First-principles data

According to r²SCAN, SnTiS3Se (No. 44) has a density of states within about 0.4 eV of the Fermi level of 0.146 states/eV per atom. At the r²SCAN level, the (110) surface of InIrY2 (No. 123) (12.1 Å film) (remark: doubtful) shows a density of states within about 0.2 eV of the Fermi level of 0.564 states/eV per atom. According to HSE06, a neutral O interstitial in Ca3Mg3In8 (C2/m) (28-atom cell) has a density of states within about 0.4 eV of the Fermi level of 0.268 states/eV per atom. At the WC level, a P-on-Se substitution (site 2 of 3) in ordered ZnS0.4Se0.6 (No. 8) (1 in 9) (remark: doubtful: it includes the strain energy of another functional's geometry) shows a substitution energy of 1.8 eV. According to HSE06, the (100) surface of CdSn2Te3 (I4/mmm) (4.4 Å film) (remark: doubtful: this k-mesh is coarse for a metal) has an electron affinity of 3.9 eV. According to r²SCAN, the (010) surface of monoclinic wolframite-type WCuO4 (16.6 Å film) (remark: not the ground state; doubtful: two programs disagree under PBEsol) has a surface energy of 1.0 J/m². At the HSE06 level, a Cd-on-Ta substitution in α-Ta2C (No. 164) (1 in 18) shows a substitution energy of 4.1 eV. At the HSE06 level, Bi5Ba2As (No. 8) shows a density of states within about 0.4 eV of the Fermi level of 0.198 states/eV per atom. According to PBEsol, a Ru-on-Co substitution (next to 6 Co, 3 Fe and 3 Ni) in Ni3CoFe (No. 156) (12.5% Ru) has a lattice constant a of 2.463 Å, a lattice constant c of 20.08 Å, a mean distance from the doped site to its 12 nearest neighbours of 2.469 Å and a change in volume per atom of 0.213 %. According to BEEF-vdW, the (100) surface of Sc2ZrIn (I4/mmm) (8.8 Å film) has a density of states within about 0.2 eV of the Fermi level of 1.788 states/eV per atom. According to rev-vdW-DF2, a vanadium-on-Sn substitution (next to 2 S and 4 Te) in Sn3TiS4Te4 (No. 5) (1 in 6) (remark: doubtful: it includes the strain energy of another functional's geometry) has a substitution energy of -1.4 eV. At the HSE06 level, Cu2Au4Ni (No. 139) shows a density of states within about 0.4 eV of the Fermi level of 0.280 states/eV per atom. At the PET-MAD-S 1.6 (machine-learned potential) level, Mg substituting for K in KTaO3 (Pm-3m) (1 in 8) (remark: doubtful: the cell's symmetry or starting geometry may have kept it from a lower structure) shows a substitution energy of 1.2 eV. According to PET-MAD-S 1.6 (machine-learned potential), Sn4RhLa2 (No. 38) has a lowest optical phonon at the zone centre (negative if imaginary) of 33.67 cm⁻¹. According to r2SCAN+rVV10, Cs substituting for K (9-fold site) in K3Ni2F7 (I4/mmm) (1 in 6) (remark: not the ground state) has a net spin moment of the cell of 8 μB and a largest spin moment on one atom of 1.776 μB. According to PBEsol, the (11-20) surface of PbHf2C (No. 194) (5.0 Å film) has a surface energy of 2.1 J/m². According to HSE06, a neutral Sb-on-P antisite in Pt2La2SbP (No. 156) (24-atom cell, from the pure elements) (remark: doubtful: it includes the strain energy of another functional's geometry) has a formation energy of 0.3 eV. At the HSE12 level, BaSr2Ag6 (P6/mmm) shows a density of states within about 0.4 eV of the Fermi level of 0.332 states/eV per atom. According to r2SCAN+SOC, a neutral Hf vacancy (site 2 of 2) in Hf5TiN6 (R32) (48-atom cell, from the pure elements) (remark: doubtful: it includes the strain energy of another functional's geometry) has a formation energy of 4.0 eV. At the r2SCAN+D4 level, a nanosheet of In2ZnS4 (No. 160) (1 layer) (remark: doubtful) shows an electron affinity of 4.1 eV. At the MS-B86bl level, Pt2Ti2SSe7 (No. 156) shows a density of states within about 0.4 eV of the Fermi level of 0.299 states/eV per atom. According to rMS-RPBEl, Ca substituting for Mo in BaMoO4 (C2/c) (1 in 4) (remark: doubtful: it includes the strain energy of another functional's geometry) has a substitution energy of 7.6 eV. At the HSE06 level, the (100) surface of TiTl2O3 (No. 62) (18.9 Å film) shows an electron affinity of 2.4 eV. According to r2SCAN50, a Na-on-Si substitution in rutile-type SiO2 (12.5% Na) (remark: doubtful: the cell isn't fully relaxed) has a calculated widest gap near the Fermi level of 4.944 eV, a net spin moment of the cell of 3 μB and a largest spin moment on one atom of 0.478 μB. In the lab, undoped SiO2 (P42/mnm) shows an optical gap of 8.75 eV (single crystal, 290 K, optical absorption threshold). At the PBEsol level, the (110) surface of Al5Cu2Ni2Ru (No. 123) (4.2 Å film) shows a work function of 4.7 eV. According to r2SCAN+SOC, a Pb-on-Si substitution in Re4YSi2 (No. 136) (1 in 8) (remark: doubtful: it includes the strain energy of another functional's geometry) has a substitution energy of 4.0 eV. According to r²SCAN, Al3W2Ge (No. 38) has a volume of 15 Å³ per atom. According to HSEsol, the (11-20) surface of MnHgTe2 (R-3m) (5.7 Å film) (remark: doubtful: this k-mesh is coarse for a metal) has a work function of 5.0 eV. At the PET-MAD-S 1.6 (machine-learned potential) level, the (100) surface of BiIn3Te4 (No. 139) (15.6 Å film) shows a surface energy of 0.2 J/m². According to PBEsol, the (010) surface of RbO2 (No. 15) (4.5 Å film) has a density of states within about 0.2 eV of the Fermi level of 1.682 states/eV per atom. According to PBEsol+SOC, L12 Ir3V has a density of states within about 0.4 eV of the Fermi level of 0.712 states/eV per atom. According to HSE06, a film, in (010) orientation, of AlNiPt2Co2 (about 7 Å thick (on the ordered crystal's own axes), with Fe for the outermost Al) has a work function of 4.5 eV.